GGA-PBE run on monoclinic NiPdPt2Si4 (Pm), -2.4% biaxial strain in the (100) plane finished: unit cell dimension a = 5.636 Å, b lattice parameter = 3.458 Å, cell parameter along the c axis = 5.828 Å, theoretical density = 9.759 g/cm^3, mean nearest-neighbour distance = 2.375 Å, minimum first-shell distance around Si = 2.341 Å
GGA-PBEsol run on orthorhombic AuCuSn8 (C222) finished: unit cell dimension a = 6.435 Å, b lattice parameter = 11.61 Å, cell parameter along the c axis = 6.450 Å, theoretical density = 8.342 g/cm^3, mean nearest-neighbour distance = 2.773 Å, minimum first-shell distance around Au = 2.857 Å
r2SCAN meta-GGA run on monoclinic Ag2Au3In2Sn3 (Pm), at 3 GPa finished: unit cell dimension a = 5.743 Å, b lattice parameter = 4.005 Å, cell parameter along the c axis = 9.932 Å, theoretical density = 10.61 g/cm^3, mean nearest-neighbour distance = 2.832 Å, minimum first-shell distance around Sn = 2.769 Å
GGA-PBEsol run on trigonal Ge2SeTe (P3m1), +1.5% uniaxial strain along [11-20] finished: unit cell dimension a = 4.046 Å, cell parameter along the c axis = 20.15 Å, theoretical density = 6.081 g/cm^3, mean nearest-neighbour distance = 2.729 Å, minimum first-shell distance around Te = 2.798 Å, maximum distance from Te to its first-shell neighbors = 3.113 Å
r2SCAN meta-GGA run on Ti3MoN2 (Imm2), -1.5% uniaxial strain along [001] finished: unit cell dimension a = 4.205 Å, b lattice parameter = 4.173 Å, cell parameter along the c axis = 8.467 Å, theoretical density = 5.982 g/cm^3, mean nearest-neighbour distance = 2.014 Å, minimum first-shell distance around N = 1.969 Å
GGA-PBEsol run on In3GaP4 (Amm2), -0.75% biaxial strain in the (001) plane finished: unit cell dimension a = 4.048 Å, b lattice parameter = 8.100 Å, cell parameter along the c axis = 11.64 Å, theoretical density = 4.683 g/cm^3, mean nearest-neighbour distance = 2.447 Å, minimum first-shell distance around Ga = 2.384 Å
GGA-PBEsol run on trigonal MgO2Zn (P3m1), -1.5% uniaxial strain along [0001] finished: unit cell dimension a = 3.281 Å, cell parameter along the c axis = 20.24 Å, theoretical density = 4.282 g/cm^3, mean nearest-neighbour distance = 1.972 Å, minimum first-shell distance around Mg = 1.961 Å, maximum distance from Mg to its first-shell neighbors = 1.987 Å
GGA-PBEsol run on trigonal AlAs3Ga3Sb (P3m1) finished: unit cell dimension a = 4.082 Å, cell parameter along the c axis = 13.48 Å, theoretical density = 4.974 g/cm^3, mean nearest-neighbour distance = 2.484 Å
GGA-PBE run on FeCo3B4 (Pm) finished: unit cell dimension a = 3.941 Å, b lattice parameter = 3.034 Å, cell parameter along the c axis = 5.212 Å, theoretical density = 7.350 g/cm^3, mean nearest-neighbour distance = 1.961 Å, ∠(a, c) of the conventional cell = 90.32 °
GGA-PBEsol run on orthorhombic In2N7Sc5 (Immm), -1.6% uniaxial strain along [100] finished: unit cell dimension a = 3.160 Å, b lattice parameter = 4.552 Å, cell parameter along the c axis = 22.38 Å, theoretical density = 5.700 g/cm^3, mean nearest-neighbour distance = 2.220 Å, minimum first-shell distance around Sc = 2.183 Å
GGA-PBE run on GeSi3O8 (Cmmm) finished: unit cell dimension a = 6.046 Å, b lattice parameter = 6.098 Å, cell parameter along the c axis = 5.500 Å, theoretical density = 4.666 g/cm^3, mean nearest-neighbour distance = 1.791 Å
GGA-PBE run on tetragonal O6RuSr2Ti (I4/m), -1.2% biaxial strain in the (001) plane finished: unit cell dimension a = 5.494 Å, cell parameter along the c axis = 7.979 Å, theoretical density = 5.794 g/cm^3, mean nearest-neighbour distance = 2.091 Å, minimum first-shell distance around O = 1.942 Å, maximum distance from O to its first-shell neighbors = 2.001 Å
GGA-PBEsol run on In5Al2P2As5 (R3m), -1% uniaxial strain along [0001] finished: unit cell dimension a = 4.190 Å, cell parameter along the c axis = 71.03 Å, theoretical density = 4.912 g/cm^3, mean nearest-neighbour distance = 2.527 Å, minimum first-shell distance around As = 2.439 Å, maximum distance from As to its first-shell neighbors = 2.633 Å
GGA-PBEsol run on CdZnGa4O8 (F-43m) finished: unit cell dimension a = 8.503 Å, theoretical density = 6.316 g/cm^3, mean nearest-neighbour distance = 2.005 Å, minimum first-shell distance around O = 1.985 Å, maximum distance from O to its first-shell neighbors = 2.102 Å
GGA-PBE run on cubic cesium lead chloride finished: unit cell dimension a = 5.731 Å, theoretical density = 3.939 g/cm^3, mean nearest-neighbour distance = 3.103 Å [lab value: a = 5.605 Å (perovskite, high-temperature form, above 47 C), density = 4.168 g/cm³ (cubic perovskite, 323 K, X-ray density)]
GGA-PBE run on rhombohedral AlGaIn2P4 (R3m), +2.4% uniaxial strain along [11-20] finished: unit cell dimension a = 4.052 Å, cell parameter along the c axis = 39.63 Å, theoretical density = 3.920 g/cm^3, mean nearest-neighbour distance = 2.431 Å, minimum first-shell distance around In = 2.529 Å, maximum distance from In to its first-shell neighbors = 2.583 Å
GGA-PBEsol run on rhombohedral CSi6 (R3m), -2.25% uniaxial strain along [11-20] finished: unit cell dimension a = 3.621 Å, cell parameter along the c axis = 63.60 Å, theoretical density = 2.529 g/cm^3, mean nearest-neighbour distance = 2.145 Å, minimum first-shell distance around Si = 1.909 Å, maximum distance from Si to its first-shell neighbors = 2.342 Å
rev-vdW-DF2 run on hexagonal As2Cl2CrV (P-6m2) finished: unit cell dimension a = 3.064 Å, cell parameter along the c axis = 26.41 Å, theoretical density = 5.006 g/cm^3, mean nearest-neighbour distance = 2.425 Å, minimum first-shell distance around Cl = 2.308 Å, maximum distance from Cl to its first-shell neighbors = 2.389 Å
GGA-PBEsol run on zinc-blende HgSe (F-43m) finished: unit cell dimension a = 6.133 Å, theoretical density = 8.048 g/cm^3, mean nearest-neighbour distance = 2.656 Å, minimum first-shell distance around Hg = 2.656 Å, maximum distance from Hg to its first-shell neighbors = 2.656 Å [lab value: a = 6.084 Å (cubic), density = 8.25 g/cm³ (300 K)]
GGA-PBE run on CsCl-type CuTi finished: unit cell dimension a = 3.084 Å, theoretical density = 6.309 g/cm^3, mean nearest-neighbour distance = 2.671 Å [lab value: CuTi (amorphous): density = 6.25 g/cm³]
GGA-PBEsol run on Ti (Fm-3m) finished: unit cell dimension a = 4.055 Å, theoretical density = 4.769 g/cm^3, mean nearest-neighbour distance = 2.867 Å [lab value: Ti (fcc, Fm-3m): a = 4.116 Å (film, nanostructure, nanocrystalline, ECR plasma sputtered on NaCl, X-ray and electron diffraction); Ti (hcp, P63/mmc): density = 4.49 g/cm³]
GGA-PBEsol run on rhombohedral B4GaN3P2 (R3m), +1% biaxial strain in the (0001) plane finished: unit cell dimension a = 2.990 Å, cell parameter along the c axis = 36.63 Å, theoretical density = 3.810 g/cm^3, mean nearest-neighbour distance = 1.674 Å, minimum first-shell distance around Ga = 1.889 Å, maximum distance from Ga to its first-shell neighbors = 1.889 Å
GGA-PBE run on monoclinic Co2NiPdPt2 (C2/m) finished: unit cell dimension a = 8.284 Å, b lattice parameter = 3.814 Å, cell parameter along the c axis = 5.302 Å, theoretical density = 13.93 g/cm^3, mean nearest-neighbour distance = 2.632 Å, ∠(a, c) of the conventional cell = 106.6 °
rev-vdW-DF2 run on rhombohedral MgPbS2 (R3m), at 1.5 GPa finished: unit cell dimension a = 4.032 Å, cell parameter along the c axis = 23.16 Å, theoretical density = 4.516 g/cm^3, mean nearest-neighbour distance = 2.522 Å, minimum first-shell distance around Pb = 2.742 Å, maximum distance from Pb to its first-shell neighbors = 2.742 Å
GGA-PBEsol run on rhombohedral AlAs2B3N2 (R3m) finished: unit cell dimension a = 3.150 Å, cell parameter along the c axis = 30.63 Å, theoretical density = 4.489 g/cm^3, mean nearest-neighbour distance = 1.842 Å
r2SCAN meta-GGA run on monoclinic Co3NiRuSi10 (Cm), at 4 GPa (remark: doubtful: the cells may differ in a second way, such as a distortion that only some of them made, so their differences needn't come from the stated change) finished: unit cell dimension a = 12.35 Å, b lattice parameter = 3.738 Å, cell parameter along the c axis = 9.243 Å, mean nearest-neighbour distance = 2.272 Å, minimum first-shell distance around Si = 2.237 Å, maximum distance from Si to its first-shell neighbors = 3.316 Å
GGA-PBE run on delafossite CuO2Rh (R-3m) finished: unit cell dimension a = 3.122 Å, cell parameter along the c axis = 17.15 Å, theoretical density = 6.826 g/cm^3, mean nearest-neighbour distance = 1.906 Å, minimum first-shell distance around O = 1.853 Å, maximum distance from O to its first-shell neighbors = 2.065 Å [lab value: a = 3.08, c = 17.09 Å]
PBE+U run on rhombohedral AgBa5O15V4 (R-3m) finished: unit cell dimension a = 5.723 Å, cell parameter along the c axis = 36.05 Å
GGA-PBEsol run on orthorhombic Cd2MgO4Zn (Amm2) finished: unit cell dimension a = 3.370 Å, b lattice parameter = 6.722 Å, cell parameter along the c axis = 9.791 Å, theoretical density = 5.667 g/cm^3, mean nearest-neighbour distance = 2.032 Å, minimum first-shell distance around O = 1.979 Å
r2SCAN meta-GGA run on tetragonal O4PaY (I4_1/amd), +1.5% biaxial strain in the (001) plane finished: unit cell dimension a = 5.448 Å, cell parameter along the c axis = 10.63 Å, theoretical density = 8.081 g/cm^3, mean nearest-neighbour distance = 2.316 Å, minimum first-shell distance around Pa = 2.304 Å, maximum distance from Pa to its first-shell neighbors = 2.304 Å
GGA-PBEsol run on monoclinic Al2In3N6Sc (Cm) finished: unit cell dimension a = 12.41 Å, b lattice parameter = 3.367 Å, cell parameter along the c axis = 8.027 Å, theoretical density = 5.416 g/cm^3, mean nearest-neighbour distance = 1.987 Å, ∠(a, c) of the conventional cell = 105.3 °
GGA-PBE run on Nd3Fe6Rh3Si5 (P-62m) finished: unit cell dimension a = 9.707 Å, cell parameter along the c axis = 3.031 Å